## NaBa4CuC2O10 [I-42m], P = 6 GPa
DD-RSH-CAM results
computed bandgap energy: 5.25 eV

## Zr6AuSn [Pm-3]
SG4 results
computed bandgap energy: 0.00 eV

## Sc4HfZrIn2 [I4/mmm]
HSE results
computed bandgap energy: 0.00 eV

## CdSnO3 [R3c]
MS2 results
computed bandgap energy: 1.13 eV
measured: CdSnO3 (perovskite): band gap 3.0 eV

## Mn3FeNi2 [P4/mmm]
PBEsol+SOC results
computed bandgap energy: 0.00 eV

## LiBa2CuAs2 [P-6m2]
GGA-PBEsol results
computed bandgap energy: 0.38 eV

## Sc3LiAl2 [P4/mmm]
vdW-DF3-opt1 results
computed bandgap energy: 0.00 eV

## TiMo2Pt [F-43m]
MS1 results
computed bandgap energy: 0.00 eV

## Sc2Sn [P63/mmc], fixed Ti2Sn cell
optB88-vdW results
computed bandgap energy: 0.00 eV

## BaAl2Te4 [I422]
B1WC results
computed bandgap energy: 2.43 eV

## InGa4AlSb6 [P3m1], -4.5% [11-20] uniaxial strain
SOGGA results
computed bandgap energy: 0.00 eV

## YScSb [P4/nmm]
HSE results
computed bandgap energy: 0.00 eV

## CaAu2GeS2Se2 [C2]
HSE results
computed bandgap energy: 2.01 eV

## GeSi5 [I-4m2], P = 3 GPa
vdW-DF3-opt2 results
computed bandgap energy: 0.48 eV

## TiAlC2 [P3m1], on the lattice of WAlC2
LAK results
computed bandgap energy: 0.00 eV

## montroydite (mercury(II) oxide), biaxially strained by +2% in the (001) plane, cell otherwise fixed
LDA (VWN) results
computed bandgap energy: 1.28 eV
measured: unstrained HgO (Pnma): band gap 2.2 eV (at an unstated temperature)